{"formula": "ordered ScIn0.5Al0.5O3", "sg": "R3", "xc": "LDA", "remark": "doubtful: it includes the strain energy of another functional's geometry", "formation energy from the elements [eV atom⁻¹]": -3.3}
{"formula": "ordered GaSe0.5S0.5", "sg": "P-6m2", "xc": "LDA", "electron effective mass m* [m_0]": 0.15}
{"formula": "alpha-BaSnP2O8", "xc": "r2SCAN+D3(BJ)-ATM", "cell volume per atom [Å^3/atom]": 14, "expt.": "volume = 14.13 Å³/atom (293 K, diffraction)"}
{"formula": "Ta2NbCN2", "sg": "Pm", "case": "(100) in-plane biaxial strain of +3%", "xc": "PBE", "cell volume per atom [Å^3/atom]": 12}
{"formula": "ZrMoS4", "case": "2D form, strained +3.6% along both in-plane axes", "xc": "optB88-vdW", "E_strain [meV per atom]": 33.34, "average in-plane stress σ_2D (+ tensile, − compressive) [N/m]": 4.124}
{"formula": "InSn5", "sg": "F222", "case": "(001) in-plane biaxial strain of +2%", "xc": "PET-OMat-S (machine-learned potential)", "cell volume per atom [Å^3/atom]": 29}
{"formula": "Ga2NP", "sg": "P-6m2", "case": "in the unit cell of Al2NP", "xc": "rev-vdW-DF2", "average nearest-neighbor distance [Å]": 2.112, "average nearest-neighbor distance at the 3-coordinate Ga site [Å]": 2.112}
{"formula": "CoAu2Cu3", "sg": "P2/m", "case": "(001) in-plane biaxial strain of +0.5%", "xc": "EAM (force field)", "E_strain [meV per atom]": 0.453, "avg. in-plane stress (+ = tension) [GPa]": 1.050}
{"formula": "h-boron nitride", "sg": "P63/mmc", "case": "(0001) in-plane biaxial strain of +1%", "xc": "non-SCC DFTB+LJ (tight binding)", "electron effective mass m* [m_0]": 0.60}
{"formula": "VTiCN", "sg": "P4/mmm", "case": "[001] axis strained by +2%, remaining dimensions unchanged", "xc": "PBEsol", "average nearest-neighbor distance [Å]": 2.096, "shortest C–neighbor distance in the first coordination shell [Å]": 2.096, "longest C bond length in the first coordination shell [Å]": 2.112}
{"formula": "PbSi3Ge4", "sg": "P3m1", "xc": "rSCAN", "density of electronic states g(E) within roughly 0.2 eV on either side of the Fermi level [states/eV per atom]": 0.078}
{"formula": "TiMo2Si6", "sg": "C222", "case": "under +4.5% shear between [010] and [001]", "xc": "r2SCAN", "density of electronic states g(E) within roughly 0.2 eV on either side of the Fermi level [states/eV per atom]": 0.358}
{"formula": "Ni2TlAl", "sg": "P4/mmm", "xc": "PBE", "remark": "without LO-TO splitting", "highest-frequency Γ mode without LO–TO splitting [cm^-1]": 230}
{"formula": "antifluorite rubidium sulphide", "xc": "GW (G0W0@LDA)", "theoretical minimum direct band gap [eV]": 3.812}
{"formula": "BAlSb2", "sg": "P-4m2", "xc": "revTPSS", "cell volume per atom [Å^3/atom]": 24}
{"formula": "Hf2TiVO8", "sg": "Pm", "xc": "PBE", "highest spin moment of any atom [μ_B]": 0.940}